At the r2SCAN+rVV10 level, C5H6N2OSe in P21/c shows an atomic volume of 10.0 Å3/atom. As measured, C5H6N2OSe (P21/c) has a volume of 10.35 Å³/atom (120 K, diffraction).
According to r²SCAN, Al18Cr2Mg3 in Fd-3m has a normalized volume derivative of the magnetic moment, (V/M)(dM/dV) of 3.97 and a bulk modulus −V(∂P/∂V) of 87.5 GPa.
According to r²SCAN, Ta4GeC2P in P-6m2 has a reflectance at 450 nm of 50 %, a reflectance at 550 nm of 54 %, a reflectance at 633 nm of 58 % and a reflectance at 650 nm of 57 %.
According to r²SCAN, Al10Cu2La in Fmmm has an average volume of lanthanum atoms by Bader partitioning of 22.3 Å³, an average volume of copper atoms by Bader partitioning of 18.4 Å³ and an average volume of aluminum atoms by Bader partitioning of 15.9 Å³.
At the r²SCAN level, RbHoSe2O8 in P-3 shows a mean net atomic charge of Rb from Bader analysis of 0.91 e, a mean net atomic charge of Ho from Bader analysis of 2.33 e, a mean net atomic charge of Se from Bader analysis of 3.03 e and a mean net atomic charge of O from Bader analysis of -1.16 e.
According to r²SCAN, Ti4GaSnN2 in P-6m2 has a Ti-3d N(EF) per eV per Ti atom of 0.83, a Ga-4s N(EF) per eV per Ga atom of 0.009, a Ga-4p N(EF) per eV per Ga atom of 0.16, a Sn-5s N(EF) per eV per Sn atom of 0.018, a Sn-5p N(EF) per eV per Sn atom of 0.16 and a N-2p N(EF) per eV per N atom of 0.049.
According to r²SCAN, AgAc2P2O in C2/m has an atomic volume of 23.2 Å3/atom.
According to r²SCAN, MnCr2GeS6 in R3 has a 300 K effective density of valence-band states NV of 5.3e+19 per cm³, a ΔE to next VB (same spin) of 0.00 eV and a depth of the opposite-spin valence-band top below the VBM of 0.74 eV.
At the r²SCAN level, AlIn2N3 in Cmc21 shows a G-modulus of 77.5 GPa, a modulus of elasticity of 201 GPa, a Poisson ratio (ν) of 0.29, a mass density of 6.08 g/cm³, a bulk modulus −V(∂P/∂V) of 162 GPa and an AU of 0.05.
According to r²SCAN, MgPdCu4 in F-43m has a λ_dip (reflectance) of 400 nm and a reflectivity at the dip of 58 %.
According to r2SCAN+rVV10, C20H11NO2 in C2/c has an electron effective mass for density of states calculations of 6.8 m_e, an effective DOS Nc (T = 300 K) of 4.4e+20 per cm³, a CB1–CB2 separation of 0.00 eV, an effective mass of holes of 2.7 m_e, a mh* (DOS) of 2.5 m_e and a 300 K effective density of valence-band states NV of 9.8e+19 per cm³.
At the r2SCAN+U level, WBiO2 in R-3m shows an oxygen electric field gradient (Vzz) of 0.74 ×10²¹ V/m², an asymmetry parameter η of the O EFG tensor of 0.57, an unsigned quadrupole coupling constant (QCC) of O of 0.455 MHz and an O NQR frequency ν_NQR (highest line) of 0.129 MHz.
At the r²SCAN level, RbAgPdF5 in Imma shows an atomic volume of 17.0 Å3/atom.
At the r²SCAN level, Zn9Pd4Y11 in Cmmm shows a closest Pd–Zn contact distance of 2.83 Å, a closest Y–Pd contact distance of 2.87 Å, a closest Zn–Zn contact distance of 2.97 Å and a closest Y–Zn contact distance of 3.04 Å.
According to r²SCAN, In3Ca8 in P-1 has a magnetic moment per atom of 0.06 μB/atom.
According to r2SCAN+rVV10, YTb2Cs3Se6 in C2/m (remark: 4f levels left out) has a ΔE_hull of 2 meV per atom and a mass density of 5.52 g/cm³.
According to r2SCAN+rVV10, NpRb2CsCl8 in P2/m has an atomic volume of 35.5 Å3/atom.
At the r²SCAN level, Sc2FeNiC in P4/mmm shows an atomic volume of 14.7 Å3/atom.
At the r2SCAN+rVV10 level, Sb2TeS2 in C2/m shows a hole effective mass along the b axis of 0.28 m_e, a hole effective mass along the c axis of 3.3 m_e and a hole effective mass perpendicular to the bc plane of 20 m_e.
At the r2SCAN+rVV10 level, Ba8SbP4 in F-43m shows a band gap pressure coefficient of 36.0 meV/GPa, a calculated change in band gap per unit volumetric strain of -0.73 eV, a calculated dE_g^dir/d ln V of -0.84 eV, a normalized volume derivative of the magnetic moment, (V/M)(dM/dV) of 0.05 and a bulk modulus −V(∂P/∂V) of 20.2 GPa.
At the r²SCAN level, Sc2AsP in P63/mmc shows a real part ε1 of the complex permittivity for 633 nm light of 9.5 and an optical dielectric constant (imaginary part, 633 nm) of 13.
At the r2SCAN + SOC level, Ni8YCa3 in R3m shows a magnetocrystalline anisotropy coefficient of 0.0015 MJ/m³, a MAE of 0.0002 meV per magnetic atom and a μ₀M_spin of 0.09 T.
At the r2SCAN+U level, Ba3CuNb2O9 (barium copper niobate) in C2/m shows a closest Nb–O contact distance of 1.89 Å, a closest Cu–O contact distance of 2.02 Å and a closest Ba–O contact distance of 2.78 Å.
At the r²SCAN level, SnGaAg2Sr in Imm2 shows a CIELAB lightness of 80, a redness (a*) of -2, a CIELAB b* of -3 and a metric chroma C*ab of 3.